First-principles data

formula, space group, case, functional, remark, result, measured
KTlPb2Cl6, R3, -, PBEsol, -, static relative permittivity 17, -
CsRb₃AuICl₂, Pm, -, r2SCAN+D3(BJ)-ATM, doubtful, hole effective mass (harmonic mean over directions) 2.044 m_e, -
AgTlSnCl3F3, P1, -, r2SCAN, -, E_f -1.7 eV per atom, -
full-Heusler NbFe2Al, Fm-3m, -1% biaxial strain in the (110) plane, LC-ωPBE, -, calculated Eg 5.6 eV, -
LaInTe₂, R3m, "uniaxial ε_[112̄0] = +2%, ε⊥ = 0", HSE06, -, calculated Eg^dir 2.041 eV, -
TlSe-type KInS₂, -, -, CAM-B3LYP, -, calculated Eg 6.0 eV, -
La2RuAgC, P4/mmm, -, LAK, -, E_f -0.3 eV per atom, -
ZnO, F-43m, +2.4% uniaxial strain along [001], Tersoff (force field), without LO-TO splitting, highest-frequency Γ mode without LO–TO splitting 711 cm-1, "unstrained ZnO (P63mc): highest zone-centre phonon 551.7 cm⁻¹ (single crystal, 10 K, inelastic neutron scattering)"